Calculated properties

Compound & Symmetry & Case & lab value & Method & Remark & Result \\
\hline
NaBH4 & P42/nmc & - & - & r²SCAN & in the model cell's axes, which needn't be the real crystal's & C11 44.2 GPa; C12 7.7 GPa; C13 12.0 GPa; C33 49.2 GPa; C44 9.9 GPa; C66 8.9 GPa \\
antifluorite K2Te & - & - & - & r²SCAN, corrected for spin-orbit coupling & - & calculated band gap 2.4 eV \\
ScAlO3 perovskite & Pnma, orthorhombic & - & bulk modulus = 218 GPa (orthorhombic perovskite, 298 K) & PET-OMat, Reuss's bound at 300 K, on a structure that the potential relaxed and DFT didn't & - & K0 194 GPa \\
chalcopyrite CuAlS2 & - & - & volume = 18.38 Å³/atom (diffraction) & vdW-DF3-opt2 & - & average volume per atom 18 A^3/atom \\
zinc-blende CdTe & F-43m & - & volume = 34.01 Å³/atom (diffraction) & GGA-PBE & - & average volume per atom 36 A^3/atom \\
ilmenite-type MnTiO3 & - & - & formation enthalpy = -1359 kJ/mol, or -2.817 eV/atom (hexagonal, 298 K) & B3LYP & - & enthalpy of formation -2.9 eV atom⁻¹ \\
Re2O7 & P212121, orthorhombic & - & volume = 14.38 Å³/atom (diffraction) & MACE-MPA-0 (a learned potential that was trained on PBE), at its own relaxed structure and not DFT's & - & average volume per atom 18 A^3/atom \\
Ca3Cr2Si3O12 & Ia-3d, cubic & - & - & MS2 & in its own antiferromagnetic order & magnetization M 0.0 μB/atom \\
skutterudite IrAs3 & - & - & volume = 18.97 Å³/atom (diffraction) & PBE+D3 & - & average volume per atom 19 A^3/atom \\
spinel CuRh2S4 & Fd-3m & - & - & MS2 & - & longitudinal sound speed 5.30 km s⁻¹; vT 2.32 km s⁻¹; ΘD 303 K \\
2H-AlN & - & - & AlN (F-43m): highest zone-centre phonon = 646 cm⁻¹ (film, infrared spectroscopic ellipsometry) & LAK & without LO-TO splitting & highest optical phonon frequency at Γ 752 cm^-1 \\
α-InCl & P213, cubic & on the r2SCAN structure & - & DD-RSH-CAM with r²SCAN's spin-orbit coupling & - & calculated band gap 3.1 eV \\
URu2Si2 & I4/mmm, tetragonal & - & - & r²SCAN0 & - & enthalpy of formation -1.3 eV atom⁻¹ \\
MgNb2O6 & Pbcn, orthorhombic & - & - & r²SCANh & of the electrons alone, at long wavelengths & index of refraction (n) 2.09; n_max − n_min 0.181 \\
chalcopyrite ZnGeP2 & I-42d & - & bulk modulus = 79 GPa (energy-dispersive x-ray diffraction in a diamond anvil cell) & BLYP & - & K0 62 GPa \\
rutile NiF2 & - & - & C33 = 220.8 GPa (300 K, ultrasonic pulse superposition), C44 = 46.5 GPa (300 K, ultrasonic pulse superposition), C66 = 99.4 GPa (300 K, ultrasonic pulse superposition) & PBE+U & - & C33 194 GPa; C44 40.7 GPa; C66 86.9 GPa \\
monoclinic CuF2 & - & - & - & rev-vdW-DF2 & in its own antiferromagnetic order & magnetization M 0.0 μB/atom \\
α-Bi2O3 & - & - & a = 5.849, b = 8.164, c = 7.504 Å (alpha, monoclinic, 300 K, synchrotron powder XRD, on the paper's own axes) & r²SCAN & - & a 5.874 Å; length of lattice vector b 8.218 Å; angle between the a and c axes 112.86 deg \\
Pb3BiV3O12 & Cc, monoclinic & - & - & PBE+D3 & - & average volume per atom 17 A^3/atom \\
Pd3Si & Pnma, orthorhombic & - & - & revTPSS & - & average volume per atom 14 A^3/atom \\
orthoferrite YFeO3 & - & - & - & r²SCAN+U, harmonic & without LO-TO splitting & highest optical phonon frequency at Γ 650 cm^-1 \\
B1 CeN & - & - & - & r²SCAN+rVV10 & - & magnetization M 0.3 μB/atom \\
orthorhombic Ru2Si3 & - & - & - & HSEsol & - & enthalpy of formation -0.8 eV atom⁻¹ \\
Rh2Si & Pnma, orthorhombic & - & - & r²SCAN0 & - & magnetization M 0.2 μB/atom \\